Calculated properties

formula	symmetry	system	measured	theory	remark	result
C1 Cr2 N3 Ti2	Cmmm	1 + 1 superlattice	-	MACE-MPA-0 (machine-learned potential)	-	G_Hill 116.0 GPa; aggregate Young's modulus Y (VRH) 297.2 GPa; maximum zone-centre phonon frequency ω_max of the modelled cell 529.2 1/cm; νH 0.282; polycrystalline longitudinal sound velocity 7.958 km s⁻¹; speed of sound (shear waves, polycrystal) 4.388 km s⁻¹
ordered CoNiSi0.5Ge1.5	Pm	1 + 1 superlattice	-	GGA-PBE	-	calculated band-gap energy 0.00 eV
Se2 Sn1 Zn1	-	two-dimensional (2D) nanosheet	-	LDA	doubtful	electron affinity (EA) 5.26 eV
O2 Pt1	-	two-dimensional (2D) nanosheet, two layers, turned 180°, O over O	-	HSE06@PBE	-	calculated minimum vertical band gap 3.528 eV
Sb2Se2Te	-	sheet, two layers, turned 180°, Se over Sb	-	PBE+D3(BJ)	-	calculated minimum vertical band gap 0.479 eV
InTe	-	sheet, two layers, parallel, Te over Te	-	PBE+D3(BJ)	-	electron affinity (EA) 3.91 eV
Rh	Fm-3m	-	plasma energy 4.16 eV (from infrared Drude fit, optical); Rh (Fm-3m): product of resistivity and mean free path 4.5 10⁻¹⁶ Ω m² (film, by Fuchs' model, Fuchs-Sondheimer fit of resistivity against thickness)	GGA-PBE	-	D(E) averaged from about 0.4 eV below to about 0.4 eV above EF 1.439 states/eV per atom; direction-averaged ωp 9.868 eV; (ρλ)_avg over directions 3.275 10⁻¹⁶ Ω m²
ordered PdGe0.5Si0.5	Pmn21	-	-	GGA-PBE	-	cell length a 3.462 angstrom; cell parameter along the b axis 5.823 angstrom; cell length c 6.274 angstrom; calculated density 8.232 g cm⁻³; ⟨dNN⟩ 2.496 angstrom; mean Pd–neighbor distance (6 nearest neighbors) 2.568 angstrom
MgCdGe2As4	P2221	2 + 2 superlattice	-	GGA-PBE	-	formation energy per atom -0.18 eV per atom
Br2 Pb1	P42/mnm	-	Br2 Pb1 (Pnma): volume 30.34 Å³/atom (diffraction)	GGA-PBEsol	-	volume 37.2 Å^3/atom
ordered Cd0.5Hg0.5S0.5Se0.5	P2221	1 + 1 superlattice	-	PET-MAD-S 1.6 (machine-learned potential)	-	volume 27.5 Å^3/atom
Sb2 Ta1	C2/m	-	-	PET-OMAD-S (machine-learned potential)	-	volume 22.1 Å^3/atom